Simulation summary

- tetragonal BaO2 (I4/mmm), B substituting for O, 1 in 16: HSE computed widest DOS gap near the Fermi level E$_F$ 2.714 eV, computed energy gap between occupied and unoccupied states 0.573 eV, total magnetization of the cell 1 Bohr magnetons, largest local magnetic moment (spin contribution) 0.081 Bohr magnetons
- STe$_2$Zn$_3$ (P6$_3$mc): GGA-PBEsol computed widest DOS gap near the Fermi level E$_F$ 0.337 eV, computed energy gap between occupied and unoccupied states 0.337 eV
- CuGaHg$_2$Se$_4$ (I$\bar{4}$2m), neutral copper-on-gallium antisite, supercell of 32 atoms: HSE computed widest DOS gap near the Fermi level E$_F$ 0.312 eV, computed energy gap between occupied and unoccupied states 0.000 eV, largest local magnetic moment (spin contribution) 0.000 Bohr magnetons
- AsGaIn$_5$P$_5$ (P3m1), phosphorus-site carbon (site 4 of 5), 1 out of 20: r²SCAN (remark: doubtful) computed widest DOS gap near the Fermi level E$_F$ 0.522 eV
- Al$_2$In$_5$P$_7$ (P1), indium-site gallium (site 3 of 5), 1 out of 10: SCAN0 (remark: doubtful: the cell isn't fully relaxed) computed widest DOS gap near the Fermi level E$_F$ 3.096 eV, computed energy gap between occupied and unoccupied states 3.096 eV
- TiI2O7 (Cmc21), N substituting for O (site 1 of 4), 1 in 28: TM computed widest DOS gap near the Fermi level E$_F$ 1.359 eV, computed energy gap between occupied and unoccupied states 0.317 eV
- Zn4S2SeTe (Pmm2), neutral Se-on-Te antisite, 32-atom cell: HSE computed widest DOS gap near the Fermi level E$_F$ 2.150 eV, computed energy gap between occupied and unoccupied states 2.150 eV
- eulytine (Bi$_4$O$_{12}$Si$_3$), bismuth-site tungsten, 1 out of 8: HISS (remark: doubtful) computed widest DOS gap near the Fermi level E$_F$ 3.559 eV; vs expt.: undoped Bi4O12Si3 (I-43d): optical gap = 4.35 eV (single crystal, transmission cut-off wavelength)